Calculated properties

Within r2SCAN+rVV10, the P21/c monoclinic phase of HfO₂ with Sn dopants occupying 37.5% of cation sites (stress-free, one quasi-random Hf20Sn12O64 cell) (remark: not checked against measurements; the monoclinic phase is strongly distorted) is found to have an average high-frequency dielectric constant ε∞ of 4.43.
Within ωB97X-D3(BJ), gaseous SiCl3(StBu) (name: (tert-butanethiolato)trichlorosilane) is found to have a charge on the Si atom from Hirshfeld population analysis (HPA) of 0.31 e, a Hirshfeld (stockholder) charge of each Cl atom of -0.10 e and a Hirshfeld charge on the tert-butanethiolato ligand of 0.00 e.
A Zn atom (bonded to 4 O; 3.53 Å from the defect) at an O vacancy holding one H (charge +1; as H on metal; the missing O was bonded to 1 In, 2 Ga and 1 Zn; nearest metals Zn at 2.0 Å, Ga at 2.2 Å, In at 2.3 Å, Zn at 3.3 Å and Ga at 3.4 Å) in non-crystalline InGaZnO₄ was studied in DFT-r2SCAN (remark: not checked against measurements; a learned potential made the glass; includes a lasting rearrangement of the glass; without the cell's charged background, about 0.2 eV higher per unit of positive charge; with the core hole its sign may differ), where its initial-state Zn 1s core-level shift (CLS) from the mean Zn binding energy in the defect-free film equals 0.24 eV and its Zn 1s BE shift (initial state only, same atom, defective minus pristine) equals 0.12 eV.
The reaction O-[C6H11]* + Ru(EtCp)2 → O-Ru(EtCp)* + [C6H11]EtCp (Ru(EtCp)2 = bis(ethylcyclopentadienyl)ruthenium) at a full inhibitor layer of 3-hexyne (bound by hexyne + H* → C6H11*; 2.7 per nm²), less one molecule per cell, on non-crystalline TiO₂ with 4.1 surface OH groups per square nanometer (1.46 nm² cell, gas at 10 Pa) was studied in transition-state theory on optB88-vdW//r2SCAN+rVV10 (remark: not checked against measurements; an unconfirmed saddle; one patch of a glass that a learned potential made; with estimated vibrations), where its log10 of the net rate per site in s⁻¹ at 150 °C, ignoring competing reactions equals -15.3, its log10 of the net rate per site in s⁻¹ at 250 °C, ignoring competing reactions equals -13.6 and its log10 of the net rate per site in s⁻¹ at 350 °C, ignoring competing reactions equals -11.2.
the surface reaction SiHCl_ads → SiCl_ads + H_ads on single-crystal Rh(111) was studied in optB88-vdW//rev-vdW-DF2 (remark: the same calculation in rev-vdW-DF2 missed its lab check; the saddle is mainly another motion than the bond's breaking), where its activation barrier relative to the adsorbed reactant equals 0.19 eV.
Within r2SCAN+rVV10, CF₂ on hydroxylated h-La₂O₃(0001) (10.0 OH/nm²) (coverage 0.83 per nm², intact) (remark: one of several forms of this termination; the surface is metastable, as it has a lower form; at best metastable, as a reacted form is lower in r2SCAN+rVV10; a bond of the surface opens) is found to have a net Bader charge of the adsorbate of -0.19 e and a ΔE_vac on adsorption of 0.52 eV.
Interstitial H (charge +1; 4.0 Å into the amorphous Al2O3 from the interface; nearest its centre are H at 0.0 Å, O at 1.0 Å and O at 2.2 Å) in a stack of bilayer of a-Al₂O₃ on top of a-SiO₂ was studied in PBEsol on HSE06 geometries (remark: atoms' shifts narrowly missed their lab check; one small model of the interface), where its defect-induced initial-state O 1s binding-energy shift for one atom 3.1 Å from the defect center (higher-valued of 2 site types at that distance) equals 0.85 eV, its defect-induced Al 2p core-level binding-energy shift without final-state effects, for an individual atom 3.2 Å from the defect centre equals 0.47 eV and its defect-induced Al 2p core-level binding-energy shift without final-state effects, for an individual atom 3.4 Å from the defect centre equals 0.72 eV.
Within harmonic transition-state theory on optB88-vdW//rev-vdW-DF2, WO(N(CH₃)₂)* → W(N(CH₃)₂)* + O* on W(110) (remark: the same calculation in rev-vdW-DF2 missed its lab check on barriers) is found to have a base-10 logarithm of the forward reaction rate constant in s⁻¹ at 200 °C of 0.6, a base-10 logarithm of the forward reaction rate constant in s⁻¹ at 300 °C of 2.8, a base-10 logarithm of the forward reaction rate constant in s⁻¹ at 400 °C of 4.3 and a log10 of the reverse rate constant in s⁻¹ at 300 °C, per site at unit coverages of 6.0.
Within r2SCAN+rVV10, the ligand transfer F* + TiCl4 → Cl* + TiFCl3, which hands Cl to a top Al atom (originally bonded to 3 O and 3 F) on fluorinated (0001)-oriented alpha-phase Al₂O₃, fluorine areal density 15.3×10¹⁴ cm⁻² (1.37 nm² cell) (remark: this method missed its lab check on barriers; a surface atom is also pulled from its site) is found to have an activation energy from the adsorbed state of 2.49 eV, a TS energy relative to separated reactants of 2.15 eV and a backward barrier from the adsorbed product state of 0.71 eV.
A strontium-for-silicon substitution (SrSi) in zincblende Ge₀.₅Si₀.₅ was studied in DFT-r2SCAN, where its Sr–Ge nearest-neighbour bond length for charge -2 equals 2.79 angstrom and its displacement of Sr from the lattice site in charge state -2 equals 1.17 angstrom.
Experimentally, ZrCo6Ge6 (P6/mmm) has a = 5.061, c = 7.808 Å (diffraction). ZrCo6Ge6 (P6/mmm) was studied in DFT-r2SCAN, where its cell parameter a equals 5.020 angstrom and its length of lattice vector c equals 7.683 angstrom.
Within rev-vdW-DF2, NH₃ adsorbed on CO-precovered Mo(110) with 7.1 CO per nm² (1.12 nm² cell) is found to have a nearest-neighbour N_ads–Mo_surf distance of 2.26 angstrom and an adsorbate N–H bond length of 1.03 angstrom.
Sc(cyclo[CCHCHCHCH]) adsorbed on Al/Sc-terminated Al3Sc(111) was studied in rev-vdW-DF2 (remark: this method missed its lab check), where its reaction energy of formation from solid scandium, gaseous CH₄ and gaseous H₂ equals 4.12 eV.
Within optB88-vdW//rev-vdW-DF2, the reaction CHCH2CH2C* → CCH2CH2C* + H* on Ir(211) (remark: not checked against measurements) is found to have a reaction energy E_rxn, non-interacting separate adsorbates of -0.43 eV.
Within r2SCAN-D4//ωB97X-D3(BJ), gaseous CrCl (name: chromium monochloride) (remark: not checked against measurements; a ground state's spin is unsure) is found to have an adiabatic electron affinity Eea of 1.18 eV and an E(neutral) − E(anion) at the anion's equilibrium geometry of 1.41 eV.
the P21/c monoclinic phase of ZrO₂ with Ti dopants occupying 18.8% of cation sites (stress-free, one quasi-random Zr26Ti6O64 cell) was studied in DFT-HSE06 (remark: not checked against measurements), where its shortest edge length of the pseudo-cubic unit cell equals 5.096 angstrom, its intermediate pseudocubic lattice parameter equals 5.129 angstrom and its largest of the three pseudocubic cell lengths equals 5.310 angstrom.
h-BN-like AlN with 8.33% Sc substitution on the cation sublattice, layers constrained to be planar (clamped to the wurtzite phase's (0001) plane at 0% biaxial strain, one quasi-random Al44Sc4N48 cell) was studied in DFT-r2SCAN (remark: not checked against measurements), where its total energy relative to the wurtzite-structure film equals 385.3 meV per formula unit.
the aqueous-phase conversion of [PtCl₃(OH)(H₂O)₂] to [PtCl₄(H₂O)₂] with uptake of Cl⁻ and H⁺ and release of H₂O was studied in ωB97M-V/SMD//B3LYP-D4 with 12 explicit outer waters (remark: not checked against measurements, and ωB97M-V/SMD's mean absolute error on binding constants is 1.8 log units), where its decimal logarithm of the equilibrium constant K at 25 °C equals 3.8 and its standard reaction free energy ΔG° at 25 °C equals -21.6 kJ/mol.
Within PBE0-D3(BJ)//ωB97X-D3(BJ), the gas-phase dissociative electron attachment e⁻ + ZnMe(SMe) → ZnMe⁻ + SMe (remark: not checked against measurements) is found to have a minimum energy thermochemically required for the reaction at 0 K of 2.55 eV.
Within r2SCAN+rVV10, monoclinic (P21/c) HfO2 with Sn on 6.25% of the cation sites and uncompensated vacancies on 1.56% of the O sites (stress-free, one quasi-random Hf30Sn2O63 cell) (remark: not checked against measurements) is found to have a shortest edge length of the pseudo-cubic unit cell of 5.078 angstrom, an intermediate pseudocubic lattice parameter of 5.183 angstrom and a largest of the three pseudocubic cell lengths of 5.264 angstrom.
Within HSE06-D3(BJ)//r2SCAN+rVV10, the reaction SiH2(g) + H* → SiH3* (insertion in a surface bond) at a surface Si atom on H-passivated 4H-SiC(11-20) (1.07 nm² cell) (remark: not checked against measurements; a structure isn't fully relaxed) is found to have an adsorption energy before reaction (negative if bound) of -1.16 eV and an energy of reaction, from isolated reactants to product of -2.73 eV.
Within r2SCAN+rVV10, the band of the Si-O stretch of OH bonded to Si (mixed with the motion of the slab's own bonds; the lower in wavenumber of 2 such; one mode per cell) at the reacting site after the step O-H* + SiMe3(NMe2) → O-SiMe2(NMe2)* + CH4 on amorphous SiO2 with 4.1 OH per nm² (1.5 nm² cell) (remark: not checked against measurements; one small patch, and a learned potential made the glass; noisy force constants; the product may have lower forms) is found to have a surface-normal component of the infrared intensity per cell of 6.8 km/mol.
HfCp2Cl2 adsorbed on amorphous HfO2 with 6.7 OH per nm² (coverage 0.84 per nm², intact) was studied in HSE06-D3//r2SCAN+rVV10 (remark: not checked against measurements; one small patch, and a learned potential made the glass), where its adsorption energy, defined as E(adsorbate/surface) − E(surface) − E(free adsorbate) equals -1.70 eV.
Within CCSD(T)//ωB97X-D3(BJ), the gas-phase dissociation In(MeCp) → In + MeCp (remark: not checked against measurements) is found to have a D_0 of 3.15 eV.
cementite-type Co₃C was studied in RPBE//rev-vdW-DF2 (remark: not checked against measurements), where its harmonic ΔG of formation at 200 °C equals 0.133 eV/atom, its harmonic ΔG of formation at 300 °C equals 0.130 eV/atom and its harmonic ΔG of formation at 400 °C equals 0.128 eV/atom.
the reaction RuCl* → Ru* + Cl* on Al-terminated RuAl(100) precovered with 5.6 CH3 per nm² (1.07 nm² cell) was studied in optB88-vdW//rev-vdW-DF2 (remark: the same calculation in rev-vdW-DF2 missed its lab check on clean surfaces' barriers), where its activation barrier relative to the adsorbed reactant equals 0.06 eV, its reverse Ea relative to isolated adsorbed products equals 0.28 eV and its transition-state energy relative to that on the clean surface, both referenced to the gas phase equals 0.12 eV.
Within ωB97M-V without VV10//ωB97X-D3(BJ), gaseous InMe(OH)2 (name: dihydroxo(methyl)indium) is found to have a permanent dipole moment (PDM) of 0.66 D.
Nb on Ga's site in β-Ga2O3 (C2/m) (octahedral Ga site, charge +2, no free-carrier scattering, 1e20 defects/cm³, averaged over directions) was studied in PBEsol (partly with r2SCAN force constants) + T-matrix and Boltzmann transport (remark: the same calculation in r2SCAN missed its lab check on dopants that give free carriers), where its lattice thermal conductivity κL at 300 K in the mass-only approximation for defect scattering equals 16.8 W/(m K).
Within r2SCAN+rVV10, the reaction Si-O + H2O → Si-OH + H-O of one molecule with one Si-O bond in amorphous MgSiO3 (lowest found in a search over such bonds) (remark: this method missed its lab check on reaction energies; a learned potential made the glass; the search is unsure in glasses with a metal) is found to have an energy of the product minus that of the free molecule plus the empty glass of -0.96 eV.
gaseous Ge(NMe2)4⁺ (doublet, cation of: tetrakis(dimethylamino)germane) was studied in ωB97X-D3(BJ), where its charge on the Ge atom from Hirshfeld population analysis (HPA) equals 0.57 e, its Hirshfeld charge of the most electron-rich dimethylamido ligand equals -0.01 e, its highest Hirshfeld charge on an NMe2 ligand equals 0.40 e, its Hirshfeld spin population on the Ge atom equals 0.01, its lowest Hirshfeld spin population (Nα − Nβ) of one dimethylamido ligand equals 0.00 and its max Hirshfeld ρ_spin (one NMe2 ligand) equals 0.83.
Within LC-ωPBE-D3(BJ)/SMD//B3LYP-D4, hydrolytic cleavage of the silicon–oxygen bond of the SiO₂ model compound Si(OSiH₃)(OH)₂-OSiH₃ facilitated by aqueous H₂SO₄ (3 further explicit waters, etchant at 1 mol/L, its parts already together, associative path) (remark: this method missed its lab check; the change with temperature is unreliable) is found to have a common logarithm of the transition-state theory (TST) rate per bond per second with 1 molar pre-associated etchant at 80 °C of 0.5 and a common logarithm of the transition-state theory (TST) rate per bond per second with 1 molar pre-associated etchant at 160 °C of 0.9.
Within RPBE//rev-vdW-DF2, the elementary step SiClF₃* + * → SiF₃* + Cl* on C54-TiSi₂(111) with Si termination is found to have an apparent activation energy relative to the gas-phase reactant of 1.07 eV.